DFT results

When La₂Ni₄GeP₃ (P4mm) is calculated with r2SCAN, the electron occupation of the 5d subshell per lanthanum atom is 2.3, the electron occupation of the 4f subshell per lanthanum atom is 0.2, the occupied La 4f band centre relative to EF is -2.29 eV, the electron occupation of the 3d subshell per nickel atom is 8.9, the occupied Ni 3d band centre relative to EF is -2.17 eV and the electron occupation of the 4s subshell per germanium atom is 1.4.

We ran r2SCAN on troilite (FeS) (P-62c) and found that its energy offset ΔE to the next same-spin valence band is 0.00 eV.

When BaCo₂S₃ (Cmcm) is calculated with r2SCAN, the average volume per atom is 22.1 Å^3/atom.

When π-phase Mg₃FeAl₉Si₅ is calculated with r2SCAN, the ωp is 3.05 eV, the root-mean-square Fermi velocity is 5.30 ×10⁵ m/s, the λ × ρ0 is 30.1 ×10⁻¹⁶ Ω m², the minimum plasma energy ħω_p is 2.91 eV, the plasma frequency along the direction where it is highest is 3.12 eV and the best-axis ρλ is 29.9 ×10⁻¹⁶ Ω m².

We ran r2SCAN on CaRh₂Si₂ (I4/mmm) and found that its principal component of the electric field gradient at the calcium site is -2.00 ×10²¹ V/m², its electric field gradient asymmetry η at the calcium nucleus is 0.00, its Ca quadrupolar coupling magnitude is 1.98 MHz, its highest nuclear quadrupole resonance frequency of calcium is 0.424 MHz, its principal component of the electric field gradient at the rhodium site is -0.04 ×10²¹ V/m² and its principal component of the electric field gradient at the silicon site is 1.05 ×10²¹ V/m².

We ran r2SCAN on Y₂MnPt₄Ga₃ (P4̄m2) and found that its average Bader charge of Y is 1.85 e, its average Bader charge of Mn is 0.77 e, its average Bader charge of Pt is -1.39 e and its average Bader charge of Ga is 0.37 e.

When Li3NpPu2Te6 (C2/m) is calculated with HSE06, the theoretical Eg is 1.03 eV.

We ran r2SCAN on BaNbF₆ (P1̄) and found that its average Bader charge of Ba is 1.78 e, its average Bader charge of Nb is 2.72 e and its average Bader charge of F is -0.75 e.

When Li₄NiCuGa₂ (P4̄m2) is calculated with r2SCAN, the reflectance at 450 nm is 65 %, the reflectance at 550 nm is 69 %, the reflectance at 633 nm is 71 % and the reflectance at 650 nm is 72 %.

When MnPt2Sn4 (R-3m) is calculated with r2SCAN, the Fermi-level density of states is 0.23 per eV per atom.

We ran r2SCAN on Hf₂ZrNb (P4/mmm) and found that its L* is 75, its CIELAB red-green coordinate a* is 8, its b* is 9 and its CIELAB chroma C* is 12.

When Y₃NiZn₂Al₃ (P6̄2m) is calculated with r2SCAN, the shortest Ni–Al bond length is 2.60 angstrom, the shortest Zn–Al bond length is 2.79 angstrom and the shortest Y–Ni bond length is 2.83 angstrom.

When NiCoF₄ (Cmmm) is calculated with r²SCAN+U, the Pugh's ratio B/G is 3.39, the compressional wave velocity is 5.98 km/s, the shear wave velocity is 2.75 km/s, the vm is 3.10 km/s, the Debye temp. is 410 K and the minimum lattice thermal conductivity is 1.3 W/(m K).

We ran r2SCAN on NbCoCuAl (F4̄3m) and found that its average volume per atom is 13.4 Å^3/atom.

We ran r²SCAN+U on BaLa₄Mn₅O₁₅ (C2/m) and found that its formation energy is -2.91 eV atom⁻¹.

When Pd₄Sn₃ (I4/mmm) is calculated with r2SCAN, the L* is 85, the CIELAB red-green coordinate a* is -1, the b* is 14 and the CIELAB chroma C* is 14.

When C15 UIr₂ is calculated with r2SCAN (remark: metallic, and in good metals electrons carry most of the heat), the Pugh's ratio B/G is 2.13, the compressional wave velocity is 4.23 km/s, the shear wave velocity is 2.27 km/s, the vm is 2.54 km/s, the Debye temp. is 290 K and the minimum lattice thermal conductivity is 0.72 W/(m K). Measurements on UIr2 (Fd-3m) find a Debye temperature of 227 K (polycrystal, calorimetric, T^3 term of the specific heat).

When TbPdSb₂ (P4/nmm) is calculated with r2SCAN, the Fermi-level density of states is 0.55 per eV per atom.

We ran r2SCAN on FeCo₄Al₃ (P4/mmm) and found that its μ0M is 0.70 T and its spin polarization ratio at the Fermi level is 45 %.

When TaAuZn (P4/nmm) is calculated with r2SCAN, the L* is 83, the CIELAB red-green coordinate a* is -2, the b* is 6 and the CIELAB chroma C* is 6.

We ran r2SCAN on ZrCuAu₂ (Pmmn) and found that its shear modulus μ is 41.9 GPa, its E-modulus is 115 GPa, its transverse contraction ratio is 0.37, its density ρ is 13.3 g/cc, its inverse volume compressibility is 152 GPa and its universal anisotropy index (5G_V/GR + KV/KR − 6) is 0.44.

When IrPd₅ (Cmmm) is calculated with r2SCAN (remark: metallic, and in good metals electrons carry most of the heat), the Pugh's ratio B/G is 2.92, the compressional wave velocity is 4.65 km/s, the shear wave velocity is 2.25 km/s, the vm is 2.53 km/s, the Debye temp. is 307 K and the minimum lattice thermal conductivity is 0.85 W/(m K).

When C₁₀H₁₆N₄O₅ (C2/c) is calculated with r²SCAN+rVV10, the mean C Bader volume is 8.8 Å^3, the mean H Bader volume is 4.4 Å^3, the mean O Bader volume is 17.5 Å^3 and the mean N Bader volume is 14.5 Å^3.

When Pd₃Pt₂Au₂ (P1̄) is calculated with r2SCAN, the electron occupation of the 4d subshell per palladium atom is 9.3, the occupied Pd 4d band centre relative to EF is -2.37 eV, the electron occupation of the 5d subshell per platinum atom is 9.0, the occupied Pt 5d band centre relative to EF is -2.76 eV, the electron occupation of the 5d subshell per gold atom is 9.7 and the occupied Au 5d band centre relative to EF is -4.14 eV.

When Fe₃Pd₄Cu (P4/mmm) is calculated with r2SCAN, the reflectance at 450 nm is 59 %, the reflectance at 550 nm is 61 %, the reflectance at 633 nm is 62 % and the reflectance at 650 nm is 62 %.

We ran r²SCAN+rVV10 on Cs₂KBi₂Br₉ (P3̄m1) and found that its mean Cs Bader volume is 40.4 Å^3, its mean K Bader volume is 27.6 Å^3, its mean Bi Bader volume is 21.4 Å^3 and its mean Br Bader volume is 41.1 Å^3.

When TaCo₂Ni (P4/mmm) is calculated with r2SCAN, the absolute value of the spin moment μS at the Ta site (SOC included) is 0.20 Bohr magnetons, the absolute value of the spin moment μS at the Co site (SOC included) is 0.65 Bohr magnetons and the spin contribution to the total magnetic moment with SOC is 0.90 μB per formula unit.

When Ba₆IrPdAg₂ (R3) is calculated with r2SCAN, the shear modulus μ is 7.4 GPa, the E-modulus is 20.0 GPa, the transverse contraction ratio is 0.34, the density ρ is 5.25 g/cc, the inverse volume compressibility is 21.3 GPa and the universal anisotropy index (5G_V/GR + KV/KR − 6) is 0.41.

We ran r2SCAN on Cr₃Mn₃B₈ (Pmm2) and found that its average Bader charge of Cr is 0.86 e, its average Bader charge of Mn is 0.89 e and its average Bader charge of B is -0.65 e.

We ran r²SCAN+rVV10 on K2LiPaTe4 (P2/m) and found that its average Bader charge of K is 0.79 e, its average Bader charge of Li is 0.91 e, its average Bader charge of Pa is 1.93 e and its average Bader charge of Te is -1.10 e.

When BaGaBi₂ (C2/c) is calculated with r²SCAN+rVV10, the occupied Bi 6s band centre relative to EF is -10.90 eV, the electron occupation of the 6p subshell per bismuth atom is 3.6 and the occupied Bi 6p band centre relative to EF is -2.58 eV.

We ran r2SCAN on Sr₅Mg₄Ga₄ (I4/m) and found that its μ0M is 0.012 T and its spin polarization ratio at the Fermi level is -25 %.